DFT (PBEsol) run on TiPdSi2 in Pmmm finished: average DOS within approximately ±0.2 eV of the Fermi level = 0.473 states/eV per atom, average Fermi velocity = 4.530 10⁵ m/s, Hill-averaged shear modulus GH = 30.35 GPa, Young's modulus (Voigt–Reuss–Hill average) = 85.76 GPa, Poisson's ratio νH in the Hill approximation = 0.413, polycrystalline P-wave velocity = 5.686 km s⁻¹
DFT-LDA run on Sn3Pb2Si in Cm, #8 finished: average DOS within approximately ±0.2 eV of the Fermi level = 0.163 states/eV per atom
DFT-LDA run on HfTaSi3Ge in Cm, #8 finished: average DOS within approximately ±0.4 eV of the Fermi level = 0.407 states/eV per atom
DFT-LDA run on Li2InSn in Fm-3m, #225, at a pressure of 2 GPa finished: B0 = 55 GPa
DFT (PBE) run on CaCr4S8 in R-3m, spins ferromagnetic (remark: doubtful: it includes the strain energy of another functional's geometry) finished: formation enthalpy = -0.84 eV per atom
DFT-LDA run on TiVMnFe in P4mm, #99 finished: average Fermi velocity = 3.404 10⁵ m/s
PBE0@PBE run on Ca3AsBr3 in Pm-3m finished: calculated minimum direct band gap = 3.307 eV
DFT (PBEsol) run on tantalum pentoxide in Pbam, #55, -3% biaxial strain parallel to (001) finished: a-axis lattice constant = 5.532 Å, cell length b = 11.60 Å, unit cell dimension c = 3.547 Å, calculated density = 6.448 g/cm3, average nearest-neighbor distance ⟨dNN⟩ = 1.860 Å, minimum first-shell distance around O = 1.816 Å; vs experimental value: unstrained Ta2O5 (β, orthorhombic): density = 8.18 g/cm³
r2SCAN meta-GGA run on TaAl2 in P6222, #180, at a pressure of 8 GPa finished: average DOS within approximately ±0.2 eV of the Fermi level = 0.590 states/eV per atom
HSE06@PBE run on 2H delafossite silver indium oxide, -3% biaxial strain parallel to (0001) finished: calculated minimum direct band gap = 2.299 eV; vs experimental value: unstrained AgInO2 (3-layer polytype, R-3m): smallest direct gap = 3.0 eV (powder, diffuse reflectance)
PBE+D3(BJ) run on titanium disulfide in P-3m1, #164, -1.2% [1-100] uniaxial strain finished: softest optical mode frequency at q = 0 (negative if unstable) = 170.4 1/cm
DFT (PBEsol) run on Sc2InGaN4 in P2/m finished: formation enthalpy = -1.01 eV per atom
DFT (PBEsol) run on YSc2AlN4 in I4/mmm, #139 finished: softest optical mode frequency at q = 0 (negative if unstable) = -222.5 1/cm
DFT (PBE) run on LuSc3Ga2Al2O12 in R3, #146, -1.2% [0001] uniaxial strain finished: ΔE vs. the undeformed cell = 0.925 meV/atom, uniaxial tensile stress (negative in compression) = -2.307 GPa
r2SCAN meta-GGA run on PtPdSi2 in Pmn21, #31, +1.5% [010] uniaxial strain finished: longest Si bond length in the first coordination shell = 2.845 Å, mean transverse strain ε_trans = -0.457 %
DFT (PBE) run on ZnSnBr6, 2D slab, same cell size and shape as ZnGeBr6 finished: IP = 7.06 eV
DFT (PBEsol) run on SiGe in P-3m1, -3% uniaxial strain along [0001] (remark: without LO-TO splitting) finished: highest phonon wavenumber at q = 0 (without LO–TO splitting) = 495 1/cm; vs experimental value: Si0.5Ge0.5 (diamond-type random alloy, Fd-3m): highest zone-centre phonon = 490 cm⁻¹ (film, 300 K, Raman scattering)
HSE06@PBE run on RbGa3 in I-4m2, #119, -1.2% biaxial strain parallel to (100) (remark: doubtful: the k-points may have missed a band edge, or a crossing of bands) finished: calculated minimum direct band gap = 0.648 eV
DFT (PBE) run on Ta2MoSi6 in C222 finished: formation enthalpy = -0.46 eV per atom
SCAN run on Ga2AlN3 in P63mc, #186 finished: calculated band gap Eg = 3.08 eV; vs experimental value: Ga2AlN3 (alloy, P63mc): band gap = 4.09 eV (film, photoluminescence peak)
DFT (PBE) run on Ba4GeBr4 in P-43m, #215 finished: V/N = 47.0 Å^3/atom
DFT (PBE) run on Cs2PdI2F4 in C2/m, #12, +0.5% [010] uniaxial strain (remark: doubtful: the cell may not be fully relaxed) finished: V/N = 32.1 Å^3/atom
r2SCAN meta-GGA run on CsLiZnF4 in P4/mmm, #123, at a pressure of 2 GPa finished: volumetric change = -4.685 %
SevenNet-l3i5 (machine-learned potential) run on LiNa2CuSe2 in P-6m2, #187, +1% biaxial strain parallel to (0001) finished: softest optical mode frequency at q = 0 (negative if unstable) = 38.59 1/cm